First-principles data

## Ni-Zn compound NiZn$_{3}$ [I4/mmm]
r2SCAN+rVV10 results
mean atomic volume: 12.4 A^3/atom

## Ta-Co compound Ta$_{4}$Co$_{3}$ [P6/mmm]
r2SCAN meta-GGA results
mean atomic volume: 14.4 A^3/atom

## Ag2CdSiSe4 [I-42m], +1% uniaxial strain along [001]
HSE06 hybrid DFT results
mean atomic volume: 26.0 A^3/atom

## In-Sc-Ti-Ag compound In$_{2}$ScTi$_{5}$Ag$_{4}$ [I4/mmm]
r2SCAN meta-GGA results
mean atomic volume: 18.3 A^3/atom

## cesium calcium arsenide (CsCa$_{4}$As$_{3}$) [P4/mmm]
r2SCAN meta-GGA results
mean atomic volume: 36.4 A^3/atom

## Al$_{2}$In$_{3}$AsSb$_{4}$ [R3m], biaxial ε$_{∥}$ = +1%, (10$\bar{1}$0) plane
r2SCAN meta-GGA results
mean atomic volume: 31.9 A^3/atom

## MgGa2SnAs4 [I-42m]
optB86b-vdW results
mean atomic volume: 25.6 A^3/atom

## KIBr$_{2}$ [P6$_{3}$/mmc]
DFT (PBEsol) results
mean atomic volume: 48.1 A^3/atom

## Hf-Ag-Cu compound Hf$_{2}$AgCu [P4mm]
MS-PBEl results
mean atomic volume: 17.8 A^3/atom

## gallium sulfide (GaS) [R$\bar{3}$m]
PET-OMat-S+D3(BJ) (machine-learned potential) results
mean atomic volume: 21.5 A^3/atom
experimental value: GaS (P63/mmc): volume 21.57 Å³/atom (diffraction)

## manganese platinum germanide (Mn$_{2}$PtGe) [P4/mmm]
PET-OMat-S (machine-learned potential) results
mean atomic volume: 13.9 A^3/atom

## MnFeB2 [Amm2], +4.5% biaxial strain in the (001) plane
AM05 results
mean atomic volume: 8.4 A^3/atom

## Ti-Ir-Co-Al compound TiIrCoAl [F$\bar{4}$3m]
r2SCAN+rVV10 results
mean atomic volume: 13.3 A^3/atom

## aluminum telluride (Al$_{2}$Te$_{3}$) [I4$_{1}$md]
r2SCAN meta-GGA results
mean atomic volume: 35.9 A^3/atom

## Hf-Sn compound HfSn$_{2}$ [Cmcm], biaxial ε$_{∥}$ = -2.25%, (001) plane
HISS results
mean atomic volume: 21.8 A^3/atom

## V-Mo compound VMo$_{3}$ [P4/mmm]
HSE12 results
mean atomic volume: 14.7 A^3/atom